Simulation summary

| crystal | symmetry | system | theory | remark | calculated band gap Eg [eV] | measured |
|---|---|---|---|---|---|---|
| magnesium selenide | #160 | - | HISS | - | 4.10 | MgSe (zinc blende, F-43m): band gap 4.05 eV (300 K) |
| Zn3MoO6 | #146 | +1% biaxial strain parallel to (0001) | HSE06 | - | 3.27 | - |
| LaCuSb | #194 | - | HSEsol+SOC | - | 0.00 | - |
| BaZnGe | P63/mmc | on the lattice of CaZnGe | HSE06 | - | 0.00 | - |
| TaMo5 | #65 | - | LDA | - | 0.00 | - |
| ordered Sn0.5Ge0.4Si0.1 | #44 | strained +1.5% in shear between [001] and [100] | PBEsol | - | 0.00 | - |
| LaBiO2Te | I4mm | - | sX-LDA | - | 1.22 | - |
| SrSc2ZrO6 | #164 | - | HSE06 | - | 4.81 | - |
| NaAlSe2 | #140 | - | DD-RSH-CAM | - | 3.79 | - |
| Pb5Si3 | P-43m | - | SCAN | - | 0.00 | - |
| LuGeNO2 | #74 | constrained to the LaGeNO2 lattice | HSE06 | - | 1.91 | - |
| Pd3Mg2In | #164 | - | HSEsol | - | 0.00 | - |
| Hf3ZrTi2N6 | #187 | - | HSE06 | - | 0.00 | - |
| Rb2CdGeSe4 | I-42m | on the lattice of K2CdGeSe4 | optB88-vdW | - | 1.42 | - |
| CdZnIn4O8 | #216 | - | HSE06 | - | 2.70 | - |
| BaTiAs2 | P63/mmc | +3.6% biaxial strain in the (0001) plane, other dimensions held | MS2 | - | 0.00 | - |
| dolomite (CaMgC2O6) | - | - | PBEsol | - | 5.08 | - |
| AgIrCuAl3 | #10 | constrained to the RuIrCuAl3 lattice | PBEsol+SOC | - | 0.00 | - |
| IrPtAl2 | #47 | - | HSE06 | - | 0.00 | - |
| BaMg2Sb2 | #164 | - | HSE06 | - | 1.37 | - |
| Lu3GeS2 | #164 | - | HSE06 | - | 0.00 | - |
| PbSi4C5 | #119 | - | optB88-vdW | - | 1.22 | - |
| T′-lanthanum cuprate | - | +1% biaxial strain parallel to (110) | HSE06 | - | 0.00 | - |
| Sr3S2Se | #164 | - | HISS+SOC | - | 3.41 | - |
| IrPS | #198 | - | HSE03 | - | 2.49 | - |
| MgGaTlSe2Te2 | C2 | - | HSE06 | - | 1.26 | - |
| α-NaFeO2-type SrHfN2 | R-3m | +2% biaxial strain in the (0001) plane | PBEsol | doubtful: two programs disagree under PBEsol | 0.37 | - |
| Sc2Ti4C3 | C2/m | on the lattice of Zr4Sc2C3 | HSE06 | - | 0.00 | - |
| CuZr2 | #12 | pressurized to 2.5 GPa | HSE06 | - | 0.00 | CuZr2 (I4/mmm) at ambient pressure: band gap 0 eV (a metal, no gap) |
| Cu2Al3 | #164 | constrained to the Ru2Al3 lattice | r2SCAN | - | 0.00 | - |
| beryllium oxide | #216 | +2% equibiaxial strain in (110), other strain components zero | HSE06 | - | 8.51 | unstrained BeO (wurtzite, P63mc): band gap 10.6 eV |
| MgLaCu2 | #225 | +1.2% biaxial strain parallel to (111) | PBEsol | - | 0.00 | - |